First-principles data

When Ag₂AlBZrO₆ in #160 is calculated with GGA-PBE, the E_form is -1.95 eV per atom.

When ordered Sn₀.₈₇₅Si₀.₁₂₅ in #156 (under biaxial strain of -0.75% in the (0001) plane) is calculated with GFN1-xTB (tight binding), the strain energy is 1.388 meV atom⁻¹ and the mean biaxial stress (tension positive) is -0.811 GPa.

When Y₄N₃F₃ in #10 is calculated with PBE0@PBE, the theoretical minimum direct band gap is 3.052 eV.

When MgPdTe₄ in #14 (at the lattice parameters of MgNiTe₄) is calculated with GGA-PBEsol, the near-Fermi-level density of states (DOS, window half-width ≈ 0.4 eV) is 0.497 states/eV per atom.

We ran r2SCAN meta-GGA on Mg₂CdIn₂SiO₈ in #8 (under biaxial strain of +1.6% in the (001) plane) and found that its volume is 12.1 A^3/atom.

We ran r2SCAN meta-GGA on ZrWC₂ in #187 and found that its near-Fermi-level density of states (DOS, window half-width ≈ 0.2 eV) is 0.577 states/eV per atom, its average electron speed at the Fermi level is 3.064 10⁵ m/s, its Voigt–Reuss–Hill shear modulus is 130.9 GPa, its polycrystalline Young's modulus (Hill) is 339.0 GPa, its elastic stiffness c11 is 487.0 GPa and its elastic stiffness c12 is 160.1 GPa.

We ran GGA-PBE on ordered Sc₀.₇₅In₀.₂₅N in #215 (under biaxial strain of -1% in the (111) plane) and found that its unit-cell edge length a is 4.911 Å, its mass per unit volume is 4.287 g/cm3, its ⟨dNN⟩ is 2.113 Å, its smallest first-neighbour distance of nitrogen is 2.102 Å, its maximum first-shell N–neighbour separation r_max is 2.195 Å and its (111) out-of-plane strain is 0.808 %.

We ran PET-MAD-S 1.6 (machine-learned potential) on PtRh₂Ni₃Al₆ in #25 (under biaxial strain of +4.5% in the (100) plane) and found that its strain energy is 31.09 meV atom⁻¹ and its mean biaxial stress (tension positive) is 9.330 GPa.

When MgP₂Cr₂O₁₀ in #1 is calculated with PET-OMat-S (machine-learned potential), the volume is 11.5 A^3/atom.

We ran GGA-PBEsol on LaYAl₂O₆ in #121 and found that its theoretical minimum direct band gap is 3.605 eV.

Measurements on SiC (alpha, P63mc) find a density of 3.15 g/cm³ (single crystal, whisker, from specific gravity). When rock-salt SiC in #225 is calculated with DFT-LDA, the mass per unit volume is 4.147 g/cm3, the ⟨dNN⟩ is 2.002 Å, the unit-cell edge length a is 4.005 Å and the minimum Si–neighbor distance d_min is 2.002 Å.

When LaAgGa₃ in #119 is calculated with DFT-LDA, the near-Fermi-level density of states (DOS, window half-width ≈ 0.2 eV) is 0.263 states/eV per atom.

When Na₂LaYO₄ in #12 (-3% [100] uniaxial strain, lateral dimensions fixed) is calculated with HSE06@PBE, the theoretical bandgap is 5.68 eV.

When CuZnTi2O6 in R3 is calculated with GGA-PBE, the mass per unit volume is 5.043 g/cm3, the ⟨dNN⟩ is 1.908 Å, the unit-cell edge length a is 5.115 Å, the unit cell dimension c is 13.98 Å and the avg. NN distance at the Ti site (6 neighbors) is 2.011 Å.

We ran r2SCAN meta-GGA on CrNbS₄ in #65 (spins antiparallel between neighbouring (001) planes) and found that its net magnetic moment μ is 0.00 Bohr magnetons per atom.

When chalcopyrite CdSnAs₂ is calculated with PET-OMAD-S (machine-learned potential), the volume is 28.0 A^3/atom.

We ran GGA-PBEsol on PtNiSi₂ in #31 (+1% [010] uniaxial strain, lateral dimensions fixed) and found that its near-Fermi-level density of states (DOS, window half-width ≈ 0.2 eV) is 0.265 states/eV per atom, its strain energy is 1.172 meV atom⁻¹ and its uniaxial normal stress (compression negative) is 2.818 GPa.

We ran PBE+D3(BJ) on WReS₂Te₂ in #187 and found that its volume is 19.8 A^3/atom.

We ran PBE+U on TiSiO₄ in #216 and found that its volume is 21.1 A^3/atom.

When MgCd₂Hg₃Se₆ in #156 (+3% strain applied along the [11̄00] axis) is calculated with PET-OMat-S (machine-learned potential), the volume is 30.1 A^3/atom.

We ran PET-OMat-S+D3(BJ) (machine-learned potential) on W5S6Se4 in Cm (-2.4% biaxial strain in the (001) plane) and found that its volume is 18.0 A^3/atom.

Experiment gives unstrained WS2 (P63/mmc) a volume of 17.68 Å³/atom (diffraction). We ran PET-OMAD-S+D3(BJ) (machine-learned potential) on WS₂ in #194 (under biaxial strain of +1.6% in the (0001) plane) and found that its volume is 17.0 A^3/atom.

When Au₃CuSn₄ in #10 is calculated with PET-OMat-S (machine-learned potential) (remark: without LO-TO splitting), the highest phonon wavenumber at q = 0 (without LO–TO splitting) is 182 1/cm.

We ran GLLB-SC on ZnSO4 in F-43m and found that its theoretical minimum direct band gap is 7.628 eV.